Calculated properties

## ferroelectric CDA
r2SCAN+rVV10 results
formation energy: -1.51 eV per atom

## Mg3In2B2 (P-6m2, hexagonal)
r²SCAN results
formation energy: -0.11 eV per atom

## KWB3O8 (P1, triclinic)
r²SCAN results
formation energy: -2.44 eV per atom

## Pb2ThGe2O8 (R-3m, rhombohedral)
r2SCAN+rVV10 results
formation energy: -2.15 eV per atom

## hollandite TiO2 (I4/m)
r²SCAN results
formation energy: -3.26 eV per atom
measured: TiO2 (tetragonal): formation enthalpy -945.4 kJ/mol (298 K)

## PdBr2 (palladium dibromide) (Pnnm, orthorhombic)
r²SCAN results
formation energy: -0.41 eV per atom
measured: formation enthalpy -104 kJ/mol (PdCl2 type)

## B2 zirconium mononitride
r²SCAN results
formation energy: -1.02 eV per atom
measured: ZrN (fcc metal lattice, Fm-3m): formation enthalpy -365.3 kJ/mol, or -1.893 eV/atom (298 K)

## Ag2HgSI2 (Cmc2_1, orthorhombic)
r2SCAN+rVV10 results
formation energy: -0.26 eV per atom

## ScNbTe2 (P63/mmc), no spin
r2SCAN+rVV10 results
formation energy: -0.73 eV per atom

## KMo2TcTe3 (P2_1/m, monoclinic)
r2SCAN+rVV10 results
formation energy: -0.52 eV per atom

## K3VTe2S2 (Fmm2, orthorhombic)
r2SCAN+rVV10 results
formation energy: -1.12 eV per atom

## BiTeI (bismuth telluride iodide) (Pnma, orthorhombic)
r2SCAN+rVV10 results
formation energy: -0.38 eV per atom
measured: BiTeI (P3m1): formation enthalpy -82.58 kJ/mol, or -0.2853 eV/atom (298 K, EMF data of Aliev and Babanly 2008)

## SrBiI (P2_1/m, monoclinic)
r2SCAN+rVV10 results
formation energy: -1.37 eV per atom

## Ta2SeS5 (P2_1/m, monoclinic)
vdW-DF3-opt2 results
formation energy: -0.87 eV per atom

## Na3PO4 (Pnma)
r2SCAN+rVV10 results
formation energy: -2.38 eV per atom
measured: Na3PO4 (tetragonal, P-421c): formation enthalpy -1917 kJ/mol, or -2.484 eV/atom (298 K)

## Li4Mg2ON2 (R3m, rhombohedral)
r2SCAN+rVV10 results
formation energy: -1.08 eV per atom

## RbKTeSe2 (P2_1/c, monoclinic)
r²SCAN results
formation energy: -0.97 eV per atom

## Dy2MgO2Cl4 (P-3m1, trigonal)
rev-vdW-DF2 results
formation energy: -2.90 eV per atom

## CaHf(BO3)2 (R-3, rhombohedral)
r²SCAN results
formation energy: -3.20 eV per atom

## Th5Sc2Ir3 (P4/mbm, tetragonal)
r²SCAN results
formation energy: -0.61 eV per atom

## Sc2TcAg (P4/mmm, tetragonal)
r²SCAN results
formation energy: -0.30 eV per atom

## BaAgSb (P6_3/mmc, hexagonal)
r2SCAN+rVV10 results
formation energy: -0.93 eV per atom

## Hf2BiS (P-6m2, hexagonal)
r²SCAN results
formation energy: -0.78 eV per atom

## Na3TmHg2Pb2 (P4/mmm, tetragonal)
GGA-PBEsol results
formation energy: -0.25 eV per atom